r2SCAN gives Pt3S3TeSe2 [Cm] (+1.6% biaxial strain in the (001) plane, other dimensions held) a calculated band gap E_g of 0.0 eV. r2SCAN predicts that GaIr2W [P4/mmm] has a C13 of 214.3 GPa, a C33 of 374.0 GPa, a C44 of 140.1 GPa, a ν_H of 0.296, a longitudinal sound velocity v_l (polycrystalline) of 5.083 km/s and a S-wave velocity of the polycrystalline material of 2.738 km/s. PBEsol predicts that a freestanding sheet of Ga4S2SeTe (+1.5% uniaxial strain along a shortest lattice vector, other dimensions held) has a CBM effective mass of 0.21 m0. r²SCAN+rVV10 predicts that Pt2Se3TaTe3 [P3m1] has an E_form of -0.5 eV per atom. PBEsol predicts that InMg2O6Sb [R3] (-2% uniaxial strain along [0001]) has a median energy of optical transitions of 8.621 eV, an E_strain of 3.031 meV per atom and a uniaxial stress σ (positive in tension) of -4.048 GPa. PBEsol gives CrO2Sr [P4/mmm] a net spin moment of 0.0 μ_B/atom. PBEsol predicts that La2MgO6Sn [R-3] has a calculated band gap E_g of 4.2 eV. HSE06 predicts that AuCuPd2Sn4 [P-3m1] has a cell volume per atom of 20 A^3/atom. MACE-MPA-0 (machine-learned potential) predicts that Zr8NiPtGa2 [P422] has a bulk elastic modulus of 111 GPa. PET-OMAD-S (machine-learned potential) gives alpha-B2Mo [P6/mmm] (-1% uniaxial strain along [1-100]) a cell volume per atom of 9 A^3/atom. When unstrained B2Mo (P6/mmm) is measured, the volume is 8.36 Å³/atom (diffraction). LDA gives Ge4SeTe3 [Pm] (-1.6% uniaxial strain along [100]) a calculated lowest direct bandgap of 0.258 eV. SevenNet-0 (machine-learned potential) gives AsBaBiO6 [P312] a cell volume per atom of 16 A^3/atom. PBEsol gives CoTaW2 [Fm-3m] (remark: not the ground state) a DOS near E_F (about ±0.2 eV) of 0.934 states/eV per atom, a mean carrier speed at the Fermi energy of 2.783 10⁵ m/s, an electron spin polarization in an energy window around E_F of -2.92 % and a max. atomic spin moment m_s of 1.141 Bohr magnetons. r2SCAN gives Rb2TeBr2Cl2I2 [C2/m] (-1.5% uniaxial strain along [010]) a calculated lowest direct bandgap of 2.329 eV. HSE06 predicts that Ir3MoTi4 [I4/mmm] (remark: without LO-TO splitting) has a highest-frequency Γ mode without LO–TO splitting of 358 1/cm. PBEsol gives Al7NP3As3 [R3m] a cell volume per atom of 20 A^3/atom. HSEsol predicts that Hg2RhAl3 [R-3m] (at 10 GPa) has a DOS near E_F (about ±0.2 eV) of 0.196 states/eV per atom. rigid-ion Morse (force field) gives Ba6O8Sn [Fm-3m] a lowest q = 0 optical phonon frequency ν_opt (minus sign if imaginary) of 55.55 1/cm. PBEsol predicts that Ga4NP2As [P3m1] (P3m1 order with 20% unlike pairs) has a calculated band gap E_g of 0.0 eV. PBEsol predicts that NbTe [P63/mmc] (+2% biaxial strain in the (11-20) plane) has a DOS near E_F (about ±0.2 eV) of 0.578 states/eV per atom, a mean carrier speed at the Fermi energy of 3.435 10⁵ m/s, an E_strain of 9.375 meV per atom and an average in-plane normal stress (+ tensile, − compressive) of 2.971 GPa. MACE-MPA-0 (machine-learned potential) predicts that O7Si2Ti2 [C2/m] (+1.5% uniaxial strain along [010]) has an E_strain of 0.805 meV per atom and a uniaxial stress σ (positive in tension) of 1.583 GPa. PET-OMAD-S (machine-learned potential) gives CMoSi2WY2 [Cm] (+1% uniaxial strain along [001]) an E_strain of 0.646 meV per atom and a uniaxial stress σ (positive in tension) of 1.200 GPa. PBEsol gives Np [P4/nmm] (+3% biaxial strain in the (001) plane) a cell volume per atom of 18 A^3/atom. Experimentally, unstrained Np (Pnma) has a volume of 19.22 Å³/atom (diffraction). r2SCAN predicts that Co3FeNi3 [R3m] has a mass density of 8.976 g/cm^3, an average nearest-neighbor distance ⟨d_NN⟩ of 2.464 Å, a lattice parameter a of 2.473 Å, a unit-cell edge length c of 42.82 Å and a mean Fe-site bond distance (CN = 12) of 2.510 Å. r²SCAN+rVV10 gives HfRe2S3Se2Te [Cm] (-2.4% biaxial strain in the (001) plane, other dimensions held) a calculated band gap E_g of 0.5 eV. MACE-MPA-0+D3(BJ) (machine-learned potential) gives HfPtSe4 [P1] (Cm order with 33% unlike pairs) a total energy with respect to the C2/m-ordered phase of 0.002 meV per atom. HSE06+BSE gives BrF6K [R-3m] a binding energy of the lowest Q = 0 exciton of 2.736 eV and a lowest optically allowed excitonic transition energy of 2.382 eV. rSCAN gives Ag3Sn2Sb [P4/mmm] (remark: doubtful: it includes the strain energy of another functional's geometry) an E_form of 0.2 eV per atom. r²SCAN+D3(BJ) predicts that InAlTeSe2 [Cm] has a bulk elastic modulus of 31 GPa. r²SCAN+rVV10 gives Mo2Se2Te4V [P3m1] a lattice parameter a of 3.482 Å, a unit-cell edge length c of 21.27 Å, a mass density of 6.775 g/cm^3, an average nearest-neighbor distance ⟨d_NN⟩ of 2.655 Å, a shortest Mo nearest-neighbour distance of 2.713 Å and a longest Mo–neighbour distance in the first coordination sphere of 2.714 Å. LDA gives NbWGe2Si2 [C2/m] (-1.6% biaxial strain in the (001) plane) a DOS near E_F (about ±0.2 eV) of 0.272 states/eV per atom, an E_strain of 9.650 meV per atom and an average in-plane normal stress (+ tensile, − compressive) of -6.849 GPa. PBEsol predicts that NpSi3 [P4/mmm] (+2.4% biaxial strain in the (001) plane) has a lattice parameter a of 4.070 Å, a unit-cell edge length c of 3.881 Å, a mass density of 8.300 g/cm^3, an average nearest-neighbor distance ⟨d_NN⟩ of 2.812 Å, a shortest Np nearest-neighbour distance of 2.812 Å and a longest Np–neighbour distance in the first coordination sphere of 2.878 Å.